## trigonal GeZr$_2$C$_3$ (space group #156)
HSE06 results
computed E$_g$^dir: 1.431 eV

## tetragonal Cs$_2$TlVSe$_4$ (space group #121), at p = 2 GPa
evGW0@PBEsol results
computed band gap E$_g$: 3.12 eV

## rhombohedral Ti$_4$NbMo$_3$C$_4$ (space group #160)
r2SCAN+SOC results
computed band gap E$_g$: 0.00 eV

## zinc-blende beryllium selenide (space group #216), +2.4% biaxial strain in (111), no Poisson relaxation
LAK results
strain energy E$_s$: 12.12 meV/atom
mean biaxial stress (tension positive): 4.382 GPa

## ilmenite-type calcium stannate
HSE06 results
computed E$_g$^dir: 5.144 eV

## cubic LiTaIrAl (space group #216)
PBEsol results
remark: without LO-TO splitting
highest optical phonon frequency at Γ: 458 cm-1

## monoclinic Fe$_2$RuCo$_3$Ga$_6$ (space group #12)
SOGGA11 results
mean atomic volume: 12.8 Å³ per atom

## hexagonal lanthanum oxide, uniaxially strained by +2% along [1$\bar{1}$00]
PBEsol results
remark: without LO-TO splitting
highest optical phonon frequency at Γ: 439 cm-1
measured: unstrained La2O3 (P-3m1): highest zone-centre phonon = 408 cm⁻¹ (single crystal, Raman spectroscopy)

## TaCo2B2 (space group I4/mmm), -0.75% biaxial strain in the (110) plane
HSE06 results
min. optical phonon freq. at Γ (imag. as negative): 153.4 cm-1

## L10 NiFe (space group #123), +1.5% (110) biaxial strain
HSE03 results
remark: without LO-TO splitting
highest optical phonon frequency at Γ: 243 cm-1

## monoclinic RbKP$_2$F$_8$ (space group #5)
PBEsol results
heat of formation: -2.52 eV per atom

## trigonal Ga$_2$Al$_2$PBi$_3$ (space group #156)
r2SCAN results
remark: doubtful
lattice thermal conductivity κ$_L$ along c at 300 K: 6.115 W/m-K

## hexagonal KBrCl$_2$ (space group #194), using the RbBrCl$_2$ cell parameters
PBEsol+D4 results
static ε$_r$: 6.7

## Cs3AuC4N4 (space group R3c)
r2SCAN results
heat of formation: -0.28 eV per atom

## trigonal In$_2$Ga$_2$NSb$_3$ (space group #156), [11$\bar{2}$0], [0001] shear strain component = +1.2%
r2SCAN+SOC results
average DOS within approximately ±0.2 eV of the Fermi level: 0.129 states/eV per atom

## Li2O (space group Pnma), -1.2% biaxial strain in the (001) plane
PBE0 results
computed E$_g$^dir: 8.387 eV